Computed values

tetragonal BaBeAsH (space group P4/nmm) by r²SCAN → atomic volume 19.3 Å^3/atom
CsNa2CrO4 (space group I-42m) by r2SCAN+U → atomic volume 16.5 Å^3/atom
orthorhombic Zr<sub>2</sub>Ni<sub>2</sub>Cu (space group Immm) by r²SCAN → atomic volume 15.4 Å^3/atom
Y4GeAsS2 (space group P2/m) by r²SCAN → atomic volume 23.3 Å^3/atom
tetragonal Pd<sub>2</sub>TaAl (space group P4/mmm) by r²SCAN → atomic volume 15.1 Å^3/atom
orthorhombic Cr<sub>5</sub>FeIr<sub>6</sub> (space group Immm) by r²SCAN → atomic volume 13.5 Å^3/atom
orthorhombic ErPdSi (space group Pmmn) by r²SCAN → atomic volume 18.2 Å^3/atom
monoclinic In<sub>2</sub>ZrSe<sub>3</sub> (space group P2<sub>1</sub>/m) by r2SCAN+rVV10 → atomic volume 27.1 Å^3/atom
Cs2SrZnCl6 (space group Fm-3m) by r2SCAN+rVV10 → atomic volume 29.3 Å^3/atom
trigonal Ag<sub>2</sub>FeF<sub>8</sub> (space group P-3m1) by r2SCAN+U → atomic volume 13.6 Å^3/atom
YPt2AlSi (space group P4/nmm) by r²SCAN → atomic volume 17.7 Å^3/atom
monoclinic Ta<sub>2</sub>IrSi<sub>2</sub> (space group C2/m) by r²SCAN → atomic volume 15.1 Å^3/atom
C28H30N4O4 (space group P-1) by r2SCAN+rVV10 → atomic volume 8.8 Å^3/atom
Fr5NpO6 (space group C2/m) by r2SCAN+rVV10 → atomic volume 24.5 Å^3/atom
AlH2P3O10·2H2O (space group P2/c) by r2SCAN+rVV10 → atomic volume 9.9 Å^3/atom [experiment: volume 10.31 Å³/atom (296 K, diffraction)]
C14H32N6 (space group P-1) by r2SCAN+rVV10 → atomic volume 7.2 Å^3/atom
cubic LaSnB<sub>12</sub> (space group Fm-3m) by r²SCAN → atomic volume 10.4 Å^3/atom
C20H12Br2N2 (space group P-1) by r2SCAN+rVV10 → atomic volume 11.0 Å^3/atom
CrTe2 (space group Cmce) by r2SCAN+rVV10 → atomic volume 26.6 Å^3/atom
triclinic FrAm(SeO<sub>4</sub>)<sub>2</sub> (space group P-1) by r²SCAN → atomic volume 20.3 Å^3/atom
hexagonal Sc<sub>3</sub>Ir<sub>2</sub>PdSn<sub>3</sub> (space group P-62m) by r²SCAN → atomic volume 18.7 Å^3/atom
Cu2PtSi (space group Immm) by r²SCAN → atomic volume 12.7 Å^3/atom
Mg2Ag3Ge (space group P63/mmc) by r²SCAN → atomic volume 18.5 Å^3/atom
CaPbTi2O6 (space group Amm2) by r²SCAN → atomic volume 12.7 Å^3/atom
KAlTe2 (space group C2/c) by r2SCAN+rVV10 → atomic volume 35.1 Å^3/atom
orthorhombic Eu<sub>2</sub>Ir<sub>2</sub>GeC (space group Immm) by r²SCAN → atomic volume 20.7 Å^3/atom
orthorhombic TiMoAuAl (space group Pmmm) by r²SCAN → atomic volume 15.6 Å^3/atom
rhombohedral SrPdGe<sub>2</sub> (space group R-3m) by r²SCAN → atomic volume 22.0 Å^3/atom
hexagonal La<sub>2</sub>Al (space group P-62m) by r²SCAN → atomic volume 32.2 Å^3/atom
SiH2Se (space group Pnna) by r2SCAN+rVV10 → atomic volume 18.1 Å^3/atom
monoclinic CuBeF<sub>5</sub> (space group C2/c) by r²SCAN → atomic volume 11.1 Å^3/atom
monoclinic Sc<sub>2</sub>HfTaC<sub>4</sub> (space group P2/m) by r²SCAN → atomic volume 12.1 Å^3/atom